Calculated properties

[HISS+SOC] CdRb2SbH (space group P2_1/m, #11) (remark: doubtful): harmonic average of the effective mass of holes over crystal directions = 2.082 m_e
[mBJ] zinc diphosphide (ZnP2) (space group Pna2_1, #33) (remark: doubtful): harmonic average of the effective mass of holes over crystal directions = 0.511 m_e; vs expt.: ZnP2 (P21/c): hole mass 4.27 m_e (along a, exciton reflectivity and transmission spectra)
[r2SCAN+D4] BiSb3SeTe5 (space group Cm): harmonic average of the effective mass of holes over crystal directions = 0.109 m_e
[DFT-LDA] germanium diiodide (GeI2) (space group R-3m, #166), 2D slab, 2L: harmonic average of the effective mass of holes over crystal directions = 1.043 m_e
[r2SCAN meta-GGA] Ga2SiTe (space group I-42d, #122): harmonic average of the effective mass of holes over crystal directions = 0.166 m_e, G_H = 35.57 GPa, E_VRH = 88.38 GPa, single-crystal elastic constant C11 = 90.71 GPa, single-crystal elastic constant C12 = 40.48 GPa, single-crystal elastic constant C13 = 40.00 GPa
[r2SCAN meta-GGA] AuKTe2 (space group P4/mbm, #127) (remark: doubtful): harmonic average of the effective mass of holes over crystal directions = 1.166 m_e
[r2SCAN meta-GGA] Zn2HgMgTeSe3 (space group P1, #1): harmonic average of the effective mass of holes over crystal directions = 0.277 m_e, G_H = 20.59 GPa, E_VRH = 54.67 GPa, MgHgZn2Te4–MgHgZn2Se4 mixing energy (I-4 endmembers as reference) = 10.34 meV/atom, Poisson's ratio from the Hill-averaged bulk and shear moduli = 0.328, v_L (polycrystal) = 3.783 km/s
[DFT-LDA] TiCu2Li2S4 (space group I-42m, #121): harmonic average of the effective mass of holes over crystal directions = 0.875 m_e
[sX-LDA] BaSeAsPO8 (space group Cm, #8) (remark: doubtful): harmonic average of the effective mass of holes over crystal directions = 1.827 m_e
[LAK] Al2InP2As (space group Cm, #8): harmonic average of the effective mass of holes over crystal directions = 0.336 m_e
[HSE06 hybrid DFT] BaPb2Br3I3 (space group P-6): harmonic average of the effective mass of holes over crystal directions = 0.726 m_e
[vdW-DF-C09] HgCaSrP2 (space group Cmc2_1, #36): harmonic average of the effective mass of holes over crystal directions = 0.211 m_e
[DFT (PBEsol)] Zn4Cd2Mg2Te3Se5 (space group Pm, #6): harmonic average of the effective mass of holes over crystal directions = 0.247 m_e, MgCdZn2Te4–MgCdZn2Se4 mixing energy (R3m endmembers as reference) = 31.98 meV/atom
[r2SCAN+D3(BJ)] Mo2S2SeTe (space group Cm): harmonic average of the effective mass of holes over crystal directions = 1.043 m_e
[WC] AlGa3BAs5 (space group Cm, #8): harmonic average of the effective mass of holes over crystal directions = 0.126 m_e
[DFT (PBEsol)] Pb4Sr2TeSe5 (space group C2, #5): harmonic average of the effective mass of holes over crystal directions = 0.209 m_e, SrPb2Te3–SrPb2Se3 mixing energy (Immm endmembers as reference) = 8.798 meV/atom
[SG4] BeMg3C2 (space group Pn-3m, #224): harmonic average of the effective mass of holes over crystal directions = 0.355 m_e, highest Gamma-point phonon wavenumber of the calculated cell = 577.1 cm-1
[TM] CdSbO3 (space group R3, #146): harmonic average of the effective mass of holes over crystal directions = 2.085 m_e
[MS0] InSbO3 (space group R-3, #148), 2D slab, 3L: harmonic average of the effective mass of holes over crystal directions = 3.396 m_e
[DFT (PBEsol)] Ba2MgS2I2 (space group I4/mmm): harmonic average of the effective mass of holes over crystal directions = 0.861 m_e, G_H = 19.98 GPa, E_VRH = 50.58 GPa, single-crystal elastic constant C11 = 73.80 GPa, single-crystal elastic constant C12 = 28.03 GPa, single-crystal elastic constant C13 = 17.95 GPa
[r2SCAN+rVV10] W2PbK2O8 (space group R-3m, #166): harmonic average of the effective mass of holes over crystal directions = 1.231 m_e
[WC] Y2SSeH2 (space group P-3m1, #164): harmonic average of the effective mass of holes over crystal directions = 0.220 m_e
[DFT (PBEsol)] BiZnSrH (space group P3m1, #156): harmonic average of the effective mass of holes over crystal directions = 0.068 m_e, G_H = 29.40 GPa, E_VRH = 71.92 GPa, single-crystal elastic constant C11 = 102.5 GPa, single-crystal elastic constant C12 = 31.68 GPa
[HLE16] Sc2SiGeO7 (space group P2_1, #4): harmonic average of the effective mass of holes over crystal directions = 2.719 m_e
[r2SCAN+SOC] VZn2AcN4 (space group I-42m, #121): harmonic average of the effective mass of holes over crystal directions = 0.698 m_e
[r2SCAN meta-GGA] BaSiSe3 (space group C2/m, #12) (remark: doubtful): harmonic average of the effective mass of holes over crystal directions = 1.115 m_e
[optPBE-vdW] Zn2Cd2MgSe5 (space group R3m, #160): harmonic average of the effective mass of holes over crystal directions = 0.288 m_e
[r2SCAN meta-GGA] CaB2C2 (space group I4/mcm, #140): harmonic average of the effective mass of holes over crystal directions = 0.514 m_e, G_H = 102.6 GPa, E_VRH = 248.2 GPa, single-crystal elastic constant C11 = 439.6 GPa, single-crystal elastic constant C12 = 227.1 GPa, single-crystal elastic constant C13 = 17.41 GPa
[r2SCAN meta-GGA] Zn3CdSe3Te (space group P3m1, #156): harmonic average of the effective mass of holes over crystal directions = 0.279 m_e
[r2SCAN+D3(BJ)+SOC] BiKSTe (space group R3m, #160) (remark: doubtful): harmonic average of the effective mass of holes over crystal directions = 0.346 m_e
[SCAN+rVV10] In2Al3Sb5 (space group Imm2): harmonic average of the effective mass of holes over crystal directions = 0.272 m_e
[r2SCAN+D3(BJ)] Ca2HgBr6 (space group C2/m), sheet, 1 layer: harmonic average of the effective mass of holes over crystal directions = 1.095 m_e